Simulation summary

Task: estimate the PBE result for orthorhombic ordered Sn0.75Si0.25O2 (Pmmm) (Pmmm ordering, 0% unlike pairs).
Answer: volume 11.5 Å³ per atom

Task: estimate the SevenNet-0 (machine-learned potential) result for orthorhombic magnesium zinc tin oxide MgZnSn4O10 (Amm2).
Answer: volume 13.6 Å³ per atom

Task: estimate the MACE-MPA-0 (machine-learned potential) result for hexagonal WN (tungsten mononitride) (P63mc).
Answer: volume 12.0 Å³ per atom
Measurements on WN (P-6m2) find a volume of 10.23 Å³/atom (diffraction).

Q: What does MACE-MPA-0+D3(BJ) (machine-learned potential) give for AgLiS (Cmcm)?
A: The volume is 17.5 Å³ per atom.

Q: What does PET-OMAD-S (machine-learned potential) give for cubic titanium niobium chloride TiNbCl6 (Fm-3m) (external pressure of 4 GPa)?
A: The volume is 25.4 Å³ per atom.

Q: What does PET-OMAD-S (machine-learned potential) give for monoclinic Ni-Sn-Bi compound Ni3Sn2Bi2 (C2/m) (+1.5% biaxial strain parallel to (001))?
A: The volume is 19.1 Å³ per atom.

Task: estimate the PET-OMat-S (machine-learned potential) result for monoclinic cadmium manganese sulfide CdMnS2 (Cm) (uniaxial strain ∥ [010]: -2.4%).
Answer: volume 23.9 Å³ per atom

Task: estimate the SevenNet-l3i5 (machine-learned potential) result for monoclinic titanium platinum silicide Ti4PtSi3 (Pm).
Answer: volume 15.7 Å³ per atom

Task: estimate the PBEsol result for rhombohedral GaB4N3Sb2 (R3m).
Answer: volume 11.7 Å³ per atom

Task: estimate the PET-OMat-S (machine-learned potential) result for hexagonal lanthanum praseodymium chloride LaPrCl6 (P-6).
Answer: volume 27.0 Å³ per atom

Task: estimate the MACE-MPA-0 (machine-learned potential) result for tetragonal lanthanum scandium aluminum oxide La2ScAlO6 (I4/m) (uniaxial strain ∥ [100]: +1%).
Answer: volume 12.3 Å³ per atom

Q: What does PBEsol give for cubic barium titanium tin oxide Ba2TiSnO6 (Fm-3m) (external pressure of 9 GPa)?
A: The volume is 12.6 Å³ per atom.

Q: What does r²SCAN give for hexagonal tantalum niobium nitride TaNb2N3 (P-6m2)?
A: The volume is 10.8 Å³ per atom.

Q: What does PBEsol give for monoclinic scandium bismuth iron oxide ScBiFe2O6 (C2/m)?
A: The volume is 10.4 Å³ per atom.

Task: estimate the PET-OMAD-S (machine-learned potential) result for RuSi (P63/mmc).
Answer: volume 16.5 Å³ per atom

Task: estimate the PBE+D3(BJ) result for hexagonal NbPF (P-6m2).
Answer: volume 15.5 Å³ per atom

Task: estimate the PBE+D3(BJ) result for monoclinic CdPTe3 (C2/m) (+2.4% biaxial strain parallel to (001)).
Answer: volume 30.8 Å³ per atom

Task: estimate the r²SCAN result for HfTi2V3N6 (C2/m).
Answer: volume 9.5 Å³ per atom

Q: What does CHGNet 0.3.0 (machine-learned potential) give for rhombohedral ordered Mg0.5Zn0.5O (R-3m) (-2.4% biaxial strain parallel to (0001))?
A: The volume is 9.6 Å³ per atom.

Q: What does PET-MAD-S 1.6+D3(BJ) (machine-learned potential) give for rhombohedral Sb2Te3 (antimony(III) telluride) (R-3m)?
A: The volume is 32.9 Å³ per atom.
In experiments on it, the volume is 31.97 Å³/atom (302 K, diffraction).

Task: estimate the revTPSS result for cubic cesium silver aluminum hydride Cs2AgAlH6 (Fm-3m).
Answer: volume 14.5 Å³ per atom

Q: What does PET-OMAD-S (machine-learned potential) give for orthorhombic Ni3Cs2P2I2 (Fmm2) (-1% biaxial strain parallel to (100))?
A: The volume is 28.1 Å³ per atom.

Task: estimate the r²SCAN result for tetragonal ordered InP0.2As0.8 (I-4m2).
Answer: volume 27.9 Å³ per atom

Q: What does PBE give for cubic spinel cadmium indate (+0.8% biaxial strain parallel to (001))?
A: The volume is 14.6 Å³ per atom.
Experiment gives unstrained CdIn2O4 (Fd-3m) a volume of 13.75 Å³/atom (diffraction).